{"formula": "Li2CN2", "sg": "I4/mmm", "case": "biaxial ε∥ = +1.5%, (001) plane", "xc": "PET-MAD-S 1.6 (machine-learned potential)", "energy difference ΔE with respect to the unstrained lattice [meV atom⁻¹]": 1.066, "avg. in-plane stress (+ = tension) [GPa]": 0.964}
{"formula": "zinc-blende AlAs", "sg": "F-43m", "xc": "DFT-LDA", "directional harmonic mean hole mass ⟨1/mh*⟩⁻¹ [m0]": 0.240}
{"formula": "TiPdSn", "sg": "F-43m", "case": "on the lattice of HfPdSn", "xc": "DFT (PBEsol)", "mean nearest-neighbour distance [Å]": 2.718, "average distance from the Ti site to its 4 nearest neighbors [Å]": 2.718}
{"formula": "face-centered cubic Li", "xc": "DFT (PBE)", "atomic volume [Å3/atom]": 20.2, "experiment": "volume = 21.35 Å³/atom (diffraction)"}
{"formula": "θ-TaN", "xc": "DFT-LDA", "formation energy from the elements [eV/atom]": -1.57, "experiment": "TaN (B35 type, P6/mmm): formation enthalpy = -59 kcal/mol (298 K)"}
{"formula": "sphalerite (ZnS)", "case": "under 5 GPa", "xc": "DFT (PBEsol)", "directional harmonic mean hole mass ⟨1/mh*⟩⁻¹ [m0]": 0.360, "modulus of rigidity (Hill average) [GPa]": 33.52, "modulus of elasticity (Hill average) [GPa]": 90.60, "C11 [GPa]": 127.5, "C12 [GPa]": 88.53, "experiment": "ZnS (cubic, F-43m) at ambient pressure: C11 = 104 GPa (single crystal); ZnS (sphalerite, F-43m) at ambient pressure: shear modulus = 32.3 GPa (isotropic polycrystalline average); ZnS (zinc blende, F-43m) at ambient pressure: C12 = 62.7 GPa; ZnS (zincblende, F-43m) at ambient pressure: hole mass = 0.59 m_e (300 K), Young's modulus = 75 GPa"}
{"formula": "LaNi2Si2", "sg": "I4/mmm", "xc": "PET-OMAD-S (machine-learned potential)", "remark": "without LO-TO splitting", "highest optical phonon frequency at Γ [1/cm]": 334}
{"formula": "MgZnSe2", "sg": "P3m1", "xc": "DFT (PBEsol)", "remark": "without LO-TO splitting", "highest optical phonon frequency at Γ [1/cm]": 292}
{"formula": "KLiTe", "sg": "P4/nmm", "case": "uniaxially strained by +2% along [001], zero transverse strain", "xc": "DFT-LDA", "energy difference ΔE with respect to the unstrained lattice [meV atom⁻¹]": 1.098, "uniaxial tensile stress (negative in compression) [GPa]": 0.677}
{"formula": "InVNAs", "sg": "P3m1", "xc": "DFT (PBEsol)", "remark": "doubtful", "calculated energy gap [eV]": 0.00}
{"formula": "TiWC", "sg": "R3m", "xc": "MACE-MPA-0 (machine-learned potential)", "remark": "doubtful: the cell is unstable against strain in DFT", "B0 [GPa]": 216}
{"formula": "Al2GaN3", "sg": "I4/mmm", "xc": "rev-vdW-DF2", "CBM effective mass [m0]": 0.46}